- Ga$_3$Ni$_4$MnLi$_2$ [R$\bar{3}$m, No. 166]: r2SCAN volume 12.0 Å³/atom
- cotunnite-type lead bromide [Pnma, No. 62]: HSEsol volume 30.1 Å³/atom; vs experiment: volume 30.34 Å³/atom (diffraction)
- IrTaSi [Pnma, No. 62], without spin polarization: PBE volume 14.9 Å³/atom; vs experiment: IrTaSi (Pnma): volume 14.64 Å³/atom (diffraction)
- Li4OI2 [P4/mmm]: PBE volume 18.6 Å³/atom
- Mn$_3$CoRbO$_8$ [R3m, No. 160]: r2SCAN+rVV10 volume 14.3 Å³/atom
- Co$_3$Si [P6$_3$/mmc, No. 194]: PBEsol volume 10.1 Å³/atom
- Ni$_8$P [I4/mmm, No. 139]: PBE volume 10.8 Å³/atom
- In$_2$Rh$_3$Ba [P6/mmm, No. 191], without spin polarization: r2SCAN volume 21.0 Å³/atom
- BiTlF$_4$ [P2$_1$, No. 4]: r2SCAN volume 16.2 Å³/atom
- TiZnY$_2$O$_6$ [P2$_1$/m, No. 11]: r2SCAN+U volume 12.8 Å³/atom
- TiNiSi-type NiMnGe: r2SCAN volume 13.2 Å³/atom
- scheelite-type lead molybdate: r2SCANh volume 14.9 Å³/atom; vs experiment: volume 14.90 Å³/atom (diffraction)
- yttrium monohydride (YH) [Fm$\bar{3}$m, No. 225]: r2SCAN volume 17.2 Å³/atom
- TlCaF3 [R3c]: HSE06 volume 18.0 Å³/atom
- FeMnNaH$_7$ [Imm2, No. 44]: PBE volume 8.2 Å³/atom
- aluminum selenide (Al$_2$Se$_3$) [Cmc2$_1$, No. 36]: HSEsol volume 24.7 Å³/atom; vs experiment: Al2Se3 (Cc): volume 24.63 Å³/atom (diffraction)
- BiCaO$_3$ [P3, No. 143]: r2SCAN volume 14.4 Å³/atom
- Rh5Pt3Ge4 [Pm]: r2SCAN volume 14.5 Å³/atom
- Cr$_3$SBr$_7$ [P3m1, No. 156]: r2SCAN+rVV10 volume 24.7 Å³/atom
- Li3Ca3AsP2 [P-62m]: r2SCAN volume 19.8 Å³/atom
- Fe$_2$PbBaO$_5$ [Imma, No. 74]: r2SCAN volume 13.6 Å³/atom
- C$_6$H$_6$O$_4$N$_2$S [Cc, No. 9]: r2SCAN+D4 volume 10.0 Å³/atom; vs experiment: volume 10.65 Å³/atom (291 K, diffraction)
- TlVBr3 [P63/mmc]: r2SCAN+rVV10 volume 28.0 Å³/atom
- SnCdEu [P6$_3$mc, No. 186]: r2SCAN volume 27.6 Å³/atom
- AlMgLiF$_6$ [P$\bar{3}$1c, No. 163]: r2SCAN volume 9.6 Å³/atom
- CrSeF [I41md]: PBE volume 19.0 Å³/atom
- PdSrF$_6$ [R$\bar{3}$m, No. 166]: r2SCAN volume 13.1 Å³/atom
- Zn3In2S6 [P3m1]: PBE volume 22.1 Å³/atom; vs experiment: volume 22.29 Å³/atom (diffraction)
- Hg$_2$AgO$_2$Cl [P6$_2$22, No. 180]: r2SCAN+rVV10 volume 19.6 Å³/atom
- ZrMgTl$_2$Se$_4$ [I$\bar{4}$2m, No. 121]: r2SCAN+rVV10 volume 27.8 Å³/atom
- NbGaLu$_2$O$_6$ [P2$_1$/c, No. 14]: r2SCAN volume 13.5 Å³/atom
- EuB2O3F2 [P31m]: r2SCAN volume 9.9 Å³/atom